Calculations on Mg2SbI (space group I-42d) with hybrid DFT (HSE06) yield a hole Fermi surface complexity factor (HSE06) of 2.7, a m_h* in the lightest direction (HSE06) of 2.49 m0, a largest eigenvalue of the HSE06 hole effective mass tensor of 2.83 m0, a smallest HSE06-calculated vertical energy distance from the hole band to the next band near the VB edge of 0.00 eV, an assured hole Fermi surface complexity factor (HSE06) of 2.6 and an assured DOS mass m_d* for holes from HSE06 of 3.77 m0. With DFT (r2SCAN), we obtain for Nb2MoB2 (space group P4/mbm) a formation energy of -0.72 eV/atom. With RPBE, we obtain for the (10-12) surface of LiNiSn (space group P63/mmc) a RPBE-calculated hydrogen adsorption energy ΔE_H* of -0.19 eV. With hybrid DFT (HSE06), we obtain for NaTaWO6 (space group Cc) a cell volume per atom of 14.0 Å³/atom. Calculations on Na3LiW2Mo4Se8 (space group P-1) with DFT (r2SCAN) (remark: with spin-orbit coupling) yield an E_compound − E_competing phases of 33 meV/atom. With DFT (r2SCAN), we obtain for Tl2Th2O5 (space group C2/m) a formation energy of -2.77 eV/atom. With r2SCAN+U, we obtain for titanium dioxide (space group C2/m) a theoretical density of 3.75 g/cm³ and an E_compound − E_competing phases of 25 meV/atom. When TiO2 (phase not stated) is measured, the density is 4.26 g/cm³ (theoretical density). With DFT (r2SCAN), we obtain for Na2Si2O3Se2 (space group C2) a net spin moment of 0.00 μB/atom. With DFT (r2SCAN), we obtain for Ca3PbTi4O12 (space group R-3) a formation energy of -3.18 eV/atom. With DFT (r2SCAN), we obtain for CsMoS2 (space group P-43m) a formation energy of -0.91 eV/atom. With DFT (r2SCAN), we obtain for Ti8O15 (space group C2/m) a formation energy of -3.22 eV/atom. In experiments on Ti8O15 (P-1), the formation enthalpy is -7105 kJ/mol (298 K). Calculations on Sr6MgFe2WO14 (space group P4/n) with DFT (r2SCAN) yield a cell volume per atom of 12.8 Å³/atom. With r2SCAN+rVV10, we obtain for a neutral vacancy on the Sb sublattice in K2BiSbTe4 (space group R-3m) (Sb-rich) a formation enthalpy of 2.32 eV. With r2SCAN+U+rVV10, we obtain for ordered W0.5Mo0.5O3 (space group P-1) a formation energy of -2.03 eV/atom. With r2SCAN+U, we obtain for strontium cobalt tungstate (space group P21/c) a maximum on-site magnetic moment of 2.62 μB, a magnetisation μ_0M of 0.00 T and a magnetic energy difference ΔE = E_other − E_FM (lowest-energy other order) of -8 meV per magnetic atom. In the lab, it shows an ordered moment of 2.35 μB (powder, for Co, 4 K, neutron diffraction). With r2SCAN, for its lowest face, we obtain for HfZr7Si10Se2 (space group Amm2) a surface formation energy per unit area of 0.26 J/m² and an electron work function of 4.92 eV. With DFT-PBEsol, we obtain for Hf2Zr5B4N4 (space group R-3m) a net spin moment of 0.00 μB/atom. With DFT (r2SCAN), we obtain for MgNiPt5Au3 (space group Pmm2) a formation energy of -0.23 eV/atom. Calculations on Mg30HgZnSe31 (space group P4mm) with r2SCAN+rVV10 yield a theoretical density of 4.43 g/cm³, an E_compound − E_competing phases of 33 meV/atom and an energy of cohesion of 3.62 eV/atom. Calculations on Cu2Ti5O11 (space group P1) with r2SCAN+U yield a formation energy of -2.78 eV/atom. Calculations on the (131) surface plane of CsSm2CuSe4 (space group Cmcm) with r2SCAN+rVV10 yield a surface energy per unit area of 0.60 J/m². Calculations on MgGeP2 (space group I-42d) with DFT (r2SCAN) yield a lowest energy change on exchanging the positions of two dissimilar atoms of 1.52 eV. With DFT (r2SCAN), we obtain for BaTiN2 (space group P4/nmm) a formation energy of -1.52 eV/atom. Calculations on CsNb6O5(BO3)2 (space group P-3m1) (face: (0 0 1)) with DFT (r2SCAN) yield an average surface energy of the equilibrium crystal shape of 0.50 J/m², an area fraction of the dominant facet family in the Wulff shape of 70 %, a particle flatness (Wulff model) of 5.61, an equilibrium crystal shape (ECS) elongation of 1, a Wulff shape sphericity Ψ of 0.59 and an E_f of a 5 nm nanoparticle of -2.286 eV/atom.